Calculated properties

crystal, symmetry, case, experiment, theory, remark, result
Nb2TaC3, #8, -, -, DFT-PBE, doubtful: it includes the strain energy of another functional's geometry, energy per atom referenced to the C2/m-ordered phase with 44% unlike pairs -0.090 meV atom⁻¹
Hf2ZrGeO8, Pmm2, -, -, DFT-PBEsol, doubtful: it includes the strain energy of another functional's geometry, E_form -3.12 eV per atom
Li2TaNbO6, Pmm2, -, -, HSE06@PBE, -, calculated bandgap energy 3.85 eV
wurtzite zinc telluride, #186, -, ZnTe (F-43m): formation enthalpy = -30 kcal/mol (298 K), RPBE, -, E_form -0.50 eV per atom
HfZr2O6, #139, at 6 GPa, -, DFT-PBEsol, -, calculated bandgap energy 3.46 eV
ordered CoSi0.25Ge0.75, #146, +3% biaxial strain in the (0001) plane, -, DFT-PBE, -, lattice strain Δd/d0 of the (0001) planes -1.768 %
PbAu4GeP4, #38, -, -, PET-OMat-S (machine-learned potential), -, V/N 20.9 Å³ per atom
tetragonal LaOBiS2, -, "+1.5% uniaxial strain along [110], other dimensions held", -, PBE+D3(BJ), -, energy difference ΔE with respect to the unstrained lattice 2.497 meV atom⁻¹; tension-positive uniaxial stress 2.316 GPa
Ga2PtIrSc4, #166, +1.6% biaxial strain in the (0001) plane, -, DFT-PBEsol, -, lattice strain Δd/d0 of the (0001) planes -1.156 %
InI (indium monoiodide), #63, -, -, HSE06@PBE, -, calculated bandgap energy 1.72 eV
CuPt-ordered In2AsSb, R3m, -, -, PET-MAD-S 1.6 (machine-learned potential), -, stiffness matrix element C44 19.34 GPa; ν (Hill average) 0.307; empirically estimated Vickers hardness 3.239 GPa; longitudinal sound velocity vl (polycrystalline) 3.708 km/s; polycrystalline transverse sound velocity 1.956 km/s; Debye temperature from elastic constants 206.0 K
marcasite FeS2, Pnnm, "+1.6% uniaxial strain along [001], other dimensions held", -, DFT-r2SCAN, doubtful, conduction-band effective mass 1.63 m_e
ordered CdSe0.25Te0.75, #156, "+2% biaxial strain in the (0001) plane, other dimensions held", -, PBE0@PBE, -, calculated bandgap energy 1.62 eV
tetragonal molybdenum digermanide, -, -0.5% biaxial strain in the (001) plane, unstrained MoGe2 (Pnma): volume = 15.65 Å³/atom (diffraction), DFT-PBE, -, V/N 15.2 Å³ per atom
InZn8Y2Li, #47, -, -, vdW-DF-C09, -, E_form -0.26 eV per atom
ordered Ga0.5Al0.5P0.5As0.5, #160, +0.5% biaxial strain in the (11-20) plane, -, DFT-PBEsol, -, lattice strain Δd/d0 of the (11-20) planes -0.298 %